As2 Hg4 Sr1 in R-3m; PBEsol; heat of formation: -0.22 eV per atom
Hf1 Pb1 Sn1 in Amm2, 1 + 1 superlattice; PET-MAD-S 1.6 (machine-learned potential); heat of formation: -0.04 eV per atom
Cu1 Mg2 Ru1 in P4/mmm; rev-vdW-DF2 (remark: doubtful: it includes the strain energy of another functional's geometry); heat of formation: -0.01 eV per atom
Bi1 Mg1 Sr1 in I4/mmm; PET-OMat-S (machine-learned potential); heat of formation: -0.59 eV per atom
ordered GeSe0.25S0.25Te0.5 in Pm, 1 + 1 superlattice; rev-vdW-DF2; heat of formation: -0.14 eV per atom
TaCo2 in Fd-3m; PET-OMat-S (machine-learned potential); heat of formation: -0.23 eV per atom
YScN2 in P4/mmm, 1 + 1 superlattice; r2SCAN; heat of formation: -2.03 eV per atom
Co1 Mn1 Si1 in Pnma; PET-OMat-S (machine-learned potential); heat of formation: -0.47 eV per atom
CaCdSi2O6 in P4/mmm, 1 + 1 superlattice; PBEsol; heat of formation: -2.43 eV per atom
Rh2SnSiS2 in P21, 2 + 2 superlattice; SOGGA11 (remark: doubtful: it includes the strain energy of another functional's geometry); heat of formation: -0.55 eV per atom
Fe1 Ge2 La2 Ru1 in P-4m2, 1 + 1 superlattice; PBEsol; heat of formation: -0.60 eV per atom
Ru2 V1 Zn1 in P4/mmm; PET-MAD-S 1.6 (machine-learned potential); heat of formation: -0.31 eV per atom
Ba1 Eu1 Ge1 Si3 Zn4 in Amm2, 1 + 1 superlattice; MACE-MPA-0 (machine-learned potential); heat of formation: -0.33 eV per atom
Al2NbVO8 in F-43m, 1 + 1 superlattice; LDA (remark: doubtful: it includes the strain energy of another functional's geometry); heat of formation: -2.90 eV per atom
Cu2GeTeSe2 in Cmc21; r2SCAN; heat of formation: -0.23 eV per atom
L12 Pt3Sn in Pm-3m; PBEsol; heat of formation: -0.40 eV per atom [experiment: formation enthalpy -200 kJ/mol (give or take 0.022, at 298 K, by direct calorimetry)]
CrRh5 in P4/mmm; LAK (remark: doubtful: it includes the strain energy of another functional's geometry); heat of formation: 0.10 eV per atom
ordered Hf0.5Zr0.5Ge in P21/m, 4 + 4 superlattice; SevenNet-l3i5 (machine-learned potential); heat of formation: -0.73 eV per atom
As1 H1 Sr1 in R3m; PBEsol+D3(BJ); heat of formation: -0.85 eV per atom
Mg1 O1 Sc2 in R-3m; r2SCAN; heat of formation: -1.60 eV per atom
ordered AgAl0.5Ga0.5S2 in P3m1, 1 + 1 superlattice; HSE06; heat of formation: -0.66 eV per atom
ordered Ta0.5Nb0.5Au3Zn2 in P4/mmm, 1 + 1 superlattice; PBEsol; heat of formation: -0.20 eV per atom
pyrite IrO2; PBEsol; heat of formation: -0.82 eV per atom [experiment: IrO2 (tetragonal, P42/mnm): formation enthalpy -249.4 kJ/mol, or -0.8616 eV/atom (298 K)]
Au1 Cu1 Ga1 La1 Sn1 in P4/nmm, 1 + 1 superlattice; PET-OMat-S (machine-learned potential); heat of formation: -0.57 eV per atom